Q: What does DFT (r2SCAN) give for Ag2Se3 (Fdd2, #43)?
A: The volume is 25.9 Å³/atom.

Task: estimate the DFT-LDA result for CrS2 (R3m).
Answer: volume 15.1 Å³/atom

Q: What does HSE06+D3 give for GeH3Cl (Cmc21, #36) (under 2 GPa)?
A: The volume is 14.1 Å³/atom.

Task: estimate the PET-MAD-S 1.6 (machine-learned potential) result for RaHg2P2 (P-3m1).
Answer: volume 27.4 Å³/atom

Task: estimate the DFT (PBEsol) result for Cu2Sb-type MnAlGe (P4/nmm) (-2.25% biaxial strain in the (001) plane).
Answer: volume 13.9 Å³/atom
Experimentally, unstrained MnAlGe (P4/nmm) has a volume of 15.15 Å³/atom (diffraction).

Task: estimate the DFT (r2SCAN) result for Rb2LiCdF6 (Fm-3m, #225) (-1% equibiaxial strain in (001)).
Answer: volume 14.6 Å³/atom

Task: estimate the DFT (r2SCAN) result for Ba2Mg6Si2Ge (Cm, #8).
Answer: volume 26.0 Å³/atom

Q: What does r2SCAN+D3(BJ) give for In (Fm-3m)?
A: The volume is 25.6 Å³/atom.
When In (I4/mmm) is measured, the volume is 26.02 Å³/atom (diffraction).

Q: What does PET-OMAD-S (machine-learned potential) give for epsilon-In2S3?
A: The volume is 22.0 Å³/atom.
In the lab, it shows a volume of 21.83 Å³/atom (diffraction).

Task: estimate the DFT (PBEsol) result for CuInSn6 (R-3, #148) (-2.4% strain applied along the [1-100] axis).
Answer: volume 25.1 Å³/atom

Q: What does HSE06+D3 give for Ge3As2Sb (C2/m, #12) (+1.5% equibiaxial strain in (001))?
A: The volume is 26.1 Å³/atom.

Q: What does DFT (r2SCAN) give for SrPtCuGa2 (P4/nmm, #129) (+1% equibiaxial strain in (001))?
A: The volume is 19.4 Å³/atom.

Q: What does hybrid DFT (HSE06) give for VTi2Si2C5 (P3m1, #156) (+3% equibiaxial strain in (11-20))?
A: The volume is 12.1 Å³/atom.

Task: estimate the DFT (PBEsol) result for NiPd3Au2Sn8 (Pm, #6).
Answer: volume 21.1 Å³/atom

Q: What does DFT-LDA give for In2TeS4 (C2/m, #12)?
A: The volume is 23.9 Å³/atom.

Q: What does DFT (PBEsol) give for RuAg2CuO4 (P2/m, #10) (remark: doubtful)?
A: The volume is 12.3 Å³/atom.